Computed values

1. TaTi3N4 in P-3m1: PBE volume 10 Å³ per atom
2. rhombohedral strontium titanium oxide in R3m: PBEsol (remark: without LO-TO splitting) highest zone-center phonon 544 cm⁻¹; vs lab value: SrTiO3 (cubic perovskite, Pm-3m): highest zone-centre phonon 544 cm⁻¹ (single crystal, 300 K, infrared ellipsometry)
3. 1T-niobium(IV) selenide: LDA volume 20 Å³ per atom; vs lab value: NbSe2 (P-6m2): volume 21.56 Å³/atom (diffraction)
4. orthorhombic FeCo3 in Cmmm, (001) plane strained biaxially by +2.4%: PBEsol lattice constant a 5.057 Å, lattice constant b 7.118 Å, lattice constant c 2.439 Å, density 8.800 g/cm³, mean distance to the nearest neighbour 2.439 Å, shortest distance from Co to its first shell of neighbours 2.439 Å